First-principles data

Compound; Space group; Case; Theory; Remark; V/N [Å³/atom]; observed
RbO2Cl; Cmcm; -; r2SCAN; -; 20; -
CdCuVO4; Cm; -; PBEsol; doubtful; 11; CdCuVO4 (Cmcm): volume 12.72 Å³/atom (diffraction)
RbBiSe2; R-3m; -; SevenNet-l3i5 (machine-learned potential); -; 33; -
CdSbP; I212121; -; HSE06; -; 27; -
SnSi2Ge2; Cm; under 0.5 GPa pressure; PBEsol; -; 23; -
TaAsP; P4/nmm; -; PBEsol; -; 16; -
CsLiMnTe2; I-4m2; -; MS-B86bl; not the ground state; 35; -
CdI2-type VI2; -; +3% strain applied along the [1-100] axis; rVV10; -; 33; -
BaMg2As2; I4/mmm; -; PBEsol; -; 25; -
CdSbI; P21/m; -; PET-OMAD-S+D3(BJ) (machine-learned potential); doubtful; 35; -
Co3CuAl2; P4mm; -; AM05; -; 11; -
CdVPd2; P4/mmm; -; mBEEF; -; 15; -
In2BiSbSe4; P2/m; biaxially strained by +0.8% in the (001) plane; r2SCAN; -; 28; -
MgNi3S4; P-43m; -; vdW-DF3-opt2; -; 17; -
BeZn2S3; Imm2; -; LDA; -; 17; -
SnB2O3F2; P31m; -; r²SCAN+rVV10; -; 10; -
Sc2Co3Ga; R-3m; -1% uniaxial strain along [1-100]; r²SCAN+rVV10; -; 14; -
Au2CdSiTe4; I-42m; -; PET-OMAD-S+D3(BJ) (machine-learned potential); -; 29; -
Fr2BaSrF6; Fm-3m; biaxially strained by +2% in the (111) plane; PBEsol; -; 24; -
Mg4SeTe3; R3m; biaxially strained by -1.6% in the (0001) plane; MACE-MPA-0 (machine-learned potential); -; 32; -
Mg2SSe; P-4m2; +2.4% strain applied along the [001] axis; vdW-DF2; -; 26; -
RuGa2; P4/mmm; -; r²SCAN+D3(BJ); -; 16; -
KYTe2; R-3m; -; PET-OMAD-S (machine-learned potential); -; 34; -
MgGa2S4; Cmcm; -; SevenNet-0 (machine-learned potential); -; 18; MgGa2S4 (C2/c): volume 20.81 Å³/atom (diffraction)
SrCuSi; P-6m2; -; PBEsol; -; 22; -
ZnCdSe2; Cm; -; HSE06; -; 26; -
NbCu; P63/mmc; -; r2SCAN; -; 16; -
Lu4Te3SeS3; C2; -; r2SCAN; -; 27; -
La3AgAl3Ge2; P-62m; -; HISS+SOC; -; 23; -
La2InGa3Al4; Amm2; -0.8% strain applied along the [001] axis; HSE12s; -; 21; -
Mn2Pt3; I4/mmm; -; PBEsol; not the ground state; 14; -
Na2MgSiS4; I-42m; -; MACE-MPA-0 (machine-learned potential); -; 21; -